## rhombohedral Fe4Co3(0001) surface in R-3m, No. 166, 17.0 Å thin film
DFT (LDA) results
calculated energy band gap: 0.00 eV

## tetragonal CdAs2(001) surface in P4_12_12, No. 92, 20.6 Å thin film
HISS results
calculated energy band gap: 1.94 eV
measured: bulk CdAs2 (I4122): band gap 1.0 eV (298 K)

## cubic VCrRuGa(110) surface in F-43m, No. 216, 8.4 Å thin film
PBEsol+DMFT results
calculated energy band gap: 0.00 eV

## orthorhombic LaPSe in Pnma, No. 62
DFT (r2SCAN) results
calculated energy band gap: 0.70 eV

## Zr6CuAs2, (10-10)-oriented slab, thickness t ≈ 13 Å (ordered-cell indices), Nb substitution at the outermost Zr sites
hybrid DFT (HSE06) results
calculated energy band gap: 0.00 eV

## CaPd4In2 in P42/mnm, (100) surface, 11.7 Å film
hybrid DFT (HSE06) results
calculated energy band gap: 0.00 eV

## tetragonal Ba2Au5Ga(100) surface in I4mm, No. 107, 16.3 Å thin film
optB88-vdW results
calculated energy band gap: 0.00 eV

## Cr2Ag2SbS6 in C2/m, (010) surface, 5.4 Å film
TM results
calculated energy band gap: 0.32 eV

## fcc RuH(110) surface, 8.4 Å thin film
HISS results
calculated energy band gap: 0.00 eV

## tetragonal Ti2MoSb(110) surface in P4/mmm, No. 123, 7.2 Å thin film
r2SCAN+SOC results
calculated energy band gap: 0.00 eV

## hexagonal BN in P-6m2, No. 187
GW (G0W0@r2SCAN) results
calculated energy band gap: 6.30 eV
measured: optical gap 6.04 eV (deep-UV cryogenic micro-photoluminescence of the exciton)

## V5Mo3 in P4/mmm, (110) surface, 4.3 Å film
HISS results
calculated energy band gap: 0.00 eV

## CrAs2 in Cmc21, (010) surface, 5.7 Å film
DFT (PBEsol) results
calculated energy band gap: 0.00 eV

## perovskite SrHfS3(100) surface in Pnma, No. 62, 7.0 Å thin film
HISS+SOC results
calculated energy band gap: 3.34 eV

## monoclinic PbSnO3 in C2/m, No. 12
DFT (PBEsol) results
calculated energy band gap: 1.84 eV
measured: PbSnO3 (Fd-3m): band gap 2.8 eV (powder, UV-vis diffuse reflectance)

## monoclinic GaAlSSe2(010) surface in Cc, No. 9, 5.7 Å thin film
HSE12s+SOC results
calculated energy band gap: 2.64 eV